DFT results

the study of a defect (r²SCAN, against HSE06's band edges) run on zinc-blende BeS in F4̄3m, no. 216, substitutional antimony on the sulfur site finished: formation energy of the defect with the Fermi level at mid-gap, under growth conditions that favour it = 2.61 eV
DFT (LDA) run on InHf₃N₂ in P6₃/mmc, no. 194, (202̄1) surface plane finished: surface formation energy = 1.95 J/m2
DFT-r2SCAN run on Cu2HfSn in Fm-3m finished: modulus of elasticity in shear = 32 GPa, Young modulus = 90 GPa
r²SCAN+rVV10 run on Li₂SiO₃ in Cmc2₁, no. 36 finished: atomic volume = 9.7 A^3/atom [experiment: volume = 9.83 Å³/atom (298 K, diffraction)]
DFT (LDA) run on Hf₄TaN₄ in I4/m, no. 87, (001) surface plane finished: surface formation energy = 2.01 J/m2
r²SCAN+rVV10 run on Nb2VSe4 in C2/m, neutral Se vacancy, Se-rich finished: E_f = 3.89 eV
r²SCAN+rVV10 run on alpha-SnWO₄, (010) surface plane finished: semilocal electron affinity χ = E_vac − EC = 3.84 eV, semilocal ionization energy = 5.16 eV
r²SCAN+rVV10 run on WS₂ in R3m, no. 160, (112̄0) surface plane finished: surface formation energy = 2.26 J/m2
r²SCANh run on HfTi2N4 in Cmcm finished: magnetic moment = 0.00 Bohr magnetons per atom
r²SCAN+rVV10 run on (NO₂)₈Pd(AsF₆)₇F₆ in P1̄, no. 2 finished: calculated electronic band gap = 0.22 eV
DFT-r2SCAN run on Pd₄Ag₃ in R3̄m, no. 166 finished: compression modulus = 148 GPa
RPA, on RPBE's structures run on Th2HgC in R3m, (0001) surface finished: ΔE_ads of CO at the RPA level = -1.58 eV
r²SCAN+rVV10 run on LaSiTe3 in P21/c finished: mass density = 5.69 g/cm³, formation energy with respect to competing phases = 1 meV/atom, E_coh = 4.33 eV atom⁻¹
PBEsol, at the ground state's structure run on BaY₂Si₂O₇F₂ in P1̄, no. 2 finished: estimated energy separation from the Ce³⁺ 5d state to the conduction band minimum = 0.78 eV
RPBE run on LaMn₂PN in Cmcm, no. 63, (112) surface plane finished: DFT (RPBE) adsorption energy for H* = -0.96 eV
DFT-r2SCAN run on CuInTeS in Cc, no. 9 finished: mass density = 5.53 g/cm³, formation energy with respect to competing phases = 26 meV/atom, E_coh = 3.36 eV atom⁻¹